Calculated properties

Compound & Symmetry & System & Functional & Theoretical smallest direct gap [eV] & observed \\
\hline
In2BN2P & Imm2 & - & SCAN & 0.197 & - \\
Sr4BaS5 & I4/mmm & - & r2SCANh & 3.364 & - \\
AuBr3 & P-1, no. 2 & at 4.5 GPa & r2SCAN+D3(BJ) & 0.818 & - \\
Sc4Sr3O9 & R-3, no. 148 & - & HSE06 & 5.269 & - \\
ordered MoS0.5SeTe0.5 & Pm, no. 6 & - & rVV10 & 1.220 & - \\
ScLuN2 & Cmmm, no. 65 & - & SCAN & 0.227 & - \\
Al3PAs2 & P63mc & -2% uniaxial strain along [1-100] & r2SCAN & 2.364 & - \\
AlKSiO4 & I-4, no. 82 & +3.6% biaxial strain in the (110) plane & PBEsol & 4.429 & - \\
ordered In0.25Ga0.25Al0.5Sb & I-4, no. 82 & - & PBEsol & 0.574 & - \\
anatase-type ZrO2 & I41/amd, no. 141 & +2.4% biaxial strain in the (110) plane, other dimensions held & CAM-B3LYP & 8.824 & unstrained ZrO2 (monoclinic, P21/c): smallest direct gap 5.3 eV (electron energy loss spectroscopy) \\
SnPbSSe & R3m, no. 160 & - & HSE06 & 0.257 & - \\
WCdBa2O6 & I4/m, no. 87 & - & N12-SX & 5.015 & - \\
Mg3STe2 & Imm2, no. 44 & - & r2SCAN+D3(BJ)+SOC & 2.646 & - \\
B3P2Sb & Imm2 & - & HLE16 & 1.276 & - \\
GeTe2 & Fdd2 & - & r2SCAN+SOC & 0.768 & - \\
ordered Cd0.4Mg0.6S0.2Te0.8 & R3m, no. 160 & - & HSE06 & 1.597 & - \\
Ga3Sc4N7 & R-3m, no. 166 & on the lattice of Sc4In3N7 & HSE06 & 1.874 & - \\
SiN2 & Pa-3 & +0.5% uniaxial strain along [110] & mTASK & 7.207 & - \\
CaMgSi & P4/nmm & - & HSE06 & 0.486 & CaMgSi (Pnma): band gap 0.26 eV (photoemission) \\
InBN2 & P-4m2, no. 115 & at 4.5 GPa & HSE06@PBE & 2.034 & - \\
α-PbO2-type GeO2 & - & +1.8% shear strain between [001] and [010] & TM & 2.068 & unstrained GeO2 (rutile, P42/mnm): band gap 4.68 eV (10 K, optical absorption) \\
Zn4CsP2As & P4/mmm, no. 123 & - & DD-r2SCANH & 1.008 & - \\
AlInBP3 & Cm, no. 8 & +2.4% uniaxial strain along [010], other dimensions held & DD-PBE0 & 1.252 & - \\
InSrCsBr6 & P312, no. 149 & - & HSE06 & 4.140 & - \\